Calculations on Sc5Ag4In (P4/mmm) (+2.25% biaxial strain in the (001) plane) with GGA-PBEsol yield a density of electronic states g(E) within roughly 0.2 eV on either side of the Fermi level of 0.908 states/eV per atom, a strain-induced change in total energy of 5.609 meV atom⁻¹ and a direction-averaged in-plane stress σip (positive for tension) of 2.092 GPa.

With HSE, we obtain for Pd2TeSe6 (P-31m) a C44 of 21.70 GPa, an isotropic Poisson ratio (VRH) of 0.308, a polycrystalline P-wave velocity of 3.178 km/s, a vt (polycrystal) of 1.673 km/s and a Debye temperature ΘD from the average sound velocity of 200.1 K.

With r²SCAN, we obtain for Ru2NiSn (P4/mmm) a bulk modulus of 229 GPa.

Calculations on Hf5ZrGa2O2 (Amm2) with GGA-PBEsol yield a heat of formation of -1.35 eV per atom.

With GGA-PBEsol, we obtain for Cd2HgS2Te (I-4m2) a cell parameter a of 4.314 angstrom, a c of 18.04 angstrom, a ρ_calc of 6.104 g cm⁻³ and an average nearest-neighbour interatomic distance of 2.594 angstrom.

With GGA-PBEsol, we obtain for Cs2MnF5 (P4/mmm) (+1.5% (001) biaxial strain, out-of-plane dimension fixed) (remark: not the ground state; doubtful: the gap is so narrow that the bands may be inverted) an orientationally averaged effective hole mass (harmonic average) of 1.641 m_0.

With r²SCAN, we obtain for Mn3Co (Immm) a ρ_calc of 6.753 g cm⁻³, an average nearest-neighbour interatomic distance of 2.480 angstrom, a cell parameter a of 2.989 angstrom, a b-axis length of 4.266 angstrom, a c of 8.628 angstrom and an average distance from the Mn site to its 8 nearest neighbors of 2.661 angstrom.

With PET-OMAD-S (machine-learned potential), we obtain for Ba2PbS3 (P-3m1) a heat of formation of -1.58 eV per atom.

With CHGNet 0.3.0 (machine-learned potential), we obtain for AlIn2Sb3 (Imm2) (+1% uniaxial strain along [100]) (remark: doubtful: it relaxed to a cell whose proportions differ from the given one's by over 8%) a strain-induced change in total energy of 0.212 meV atom⁻¹ and a tension-positive uniaxial stress of 0.283 GPa.

With r²SCAN, we obtain for NbC (P-6m2) a mean atomic volume of 11.6 Å^3/atom. Experimentally, NbC (Fm-3m) has a volume of 11.16 Å³/atom (diffraction).

With GGA-PBEsol, we obtain for AgCuMgSiSe4 (I-4) a mean atomic volume of 23.0 Å^3/atom.

Calculations on Ba3CaSn2O9 (P-3m1) with vdW-DF2 yield a mean atomic volume of 16.5 Å^3/atom.

Calculations on In4AlP4Sb (R3m) (uniaxial strain ∥ [0001]: +1%) with r²SCAN yield a computed band-gap energy of 0.00 eV.

Calculations on LiGaTe2 (I4/mcm) with GGA-PBEsol yield a density of electronic states g(E) within roughly 0.2 eV on either side of the Fermi level of 0.081 states/eV per atom.

Calculations on SrFeSb2O6 (R3) with MACE-MPA-0 (machine-learned potential) yield a bulk modulus of 38 GPa.

With MVS, we obtain for Pt5O8 (F-43m) a computed minimum vertical band gap of 0.443 eV.